Calculated properties

Crystal	Space group	System	Theory	Result	measured
TlGaSeTe	P6̄m2, hexagonal	-	PBE+D3(BJ)	shear modulus (Hill average) 13.49 GPa; Young's modulus (Hill average) 34.53 GPa; elastic constant C11 58.20 GPa; elastic constant C12 18.37 GPa; elastic constant C13 11.70 GPa; elastic constant C33 40.82 GPa	-
In₂AlN₃	P3̄m1, trigonal	-	LDA	volume 11 Å³/atom	-
Cu2O	Pn-3m	-1.5% uniaxial strain along [111]	rigid-ion Morse (force field)	volume 13 Å³/atom	unstrained Cu2O (Pn-3m): volume 12.96 Å³/atom (diffraction)
Al (aluminum)	-	-	PBEsol	density of states within about 0.2 eV of the Fermi level 0.404 states/eV per atom; shear modulus (Hill average) 30.89 GPa; Young's modulus (Hill average) 82.44 GPa; Poisson's ratio (Hill average) 0.335; longitudinal speed of sound in a polycrystal 6.708 km/s; transverse speed of sound in a polycrystal 3.344 km/s	shear modulus 27 GPa (fcc), Young's modulus 70 GPa (fcc), Poisson's ratio 0.34, longitudinal speed of sound 6.4 km/s (plate (bulk) velocity), transverse speed of sound 3.04 km/s (298 K)
Ba₃In₂O₃S₃	Imm2, orthorhombic	-	PBEsol	volume 23 Å³/atom	-
SnF₂ (stannous fluoride)	P4₁2₁2, tetragonal	ε_[100] = +1.6%, uniaxial	HSE06	calculated band gap 4.3 eV	-
Sn₃Si	P6₃mc, hexagonal	-	PBE	volume 32 Å³/atom	-
SnGeSi2O8	Imm2	-	MACE-MPA-0 (machine-learned potential)	energy of formation -2.2 eV/atom	-